DFT results

Y2Ir2In (space group Immm), +3% biaxial strain in the (100) plane, other dimensions held
functional: SCAN
theoretical E_gap: 0.00 eV

Cu2InAlO4 (space group #10)
functional: HSE06
theoretical E_gap: 2.52 eV

Mg4Co3PtSb4 (space group #215)
functional: HISS
theoretical E_gap: 0.00 eV

CdZnIn4O8 (space group #160), +0.8% biaxial strain in the (0001) plane
functional: HSE06
theoretical E_gap: 2.07 eV

Ti2TaNbCu8 (space group #12), +1% biaxial strain in the (010) plane
functional: PBEsol
theoretical E_gap: 0.00 eV

GeSn (space group #53)
functional: HSE06
theoretical E_gap: 0.00 eV

ruthenium (Ru) (space group #63)
functional: HSE06
theoretical E_gap: 0.00 eV
measured: Ru (P63/mmc): band gap 0 eV (a metal, no gap)

Pb3SnSeTe3 (space group #123), +1% biaxial strain in the (001) plane
functional: optB88-vdW
remark: doubtful: the gap is so narrow that the bands may be crossed or inverted
theoretical E_gap: 0.09 eV

YSc2GaO (space group #123)
functional: HSE06
theoretical E_gap: 0.00 eV

lead telluride (PbTe) (space group #194), +2.4% biaxial strain in the (11-20) plane, other dimensions held
functional: LC-ωPBE+SOC
theoretical E_gap: 3.24 eV
measured: unstrained PbTe (phase not stated): band gap 0.31 eV (298 K, direct, at L point)

SnGeO4 (space group #47)
functional: WC
theoretical E_gap: 0.90 eV

BaCaSeS (space group #1)
functional: N12-SX
theoretical E_gap: 2.92 eV

Cs2AgGaCl6 (space group #225)
functional: DSH
theoretical E_gap: 3.87 eV

Be2STe (space group #122)
functional: DD-RSH-CAM
theoretical E_gap: 3.31 eV

Li2Mg2TlGaO6 (space group #5), -0.75% biaxial strain in the (001) plane
functional: HSE06
theoretical E_gap: 3.19 eV

CaGeCl4 (space group #12)
functional: RS-DDH
theoretical E_gap: 4.81 eV

Au2Sn (space group I4/mmm)
functional: HSE06
theoretical E_gap: 0.00 eV

HfTiC2 (space group #59)
functional: rev-vdW-DF2
theoretical E_gap: 0.00 eV

Mg7ZnSi4 (space group #215)
functional: HSE06
theoretical E_gap: 0.00 eV

TiZn2Si (space group #123), -2% biaxial strain in the (001) plane
functional: HSE06
theoretical E_gap: 0.00 eV

CsRb2KH4 (space group #123), -3% biaxial strain in the (001) plane
functional: HSE06
theoretical E_gap: 3.16 eV

La4Sc (space group #166), at 0.5 GPa
functional: HSE06
theoretical E_gap: 0.00 eV

CaLa2SnO6 (space group #146), on the lattice of PbLa2SnO6
functional: PBEsol+D3(BJ)
theoretical E_gap: 3.07 eV

Ba4SiGeS4Se4 (space group #6), +1.5% uniaxial strain along [010], other dimensions held
functional: r²SCAN
theoretical E_gap: 2.59 eV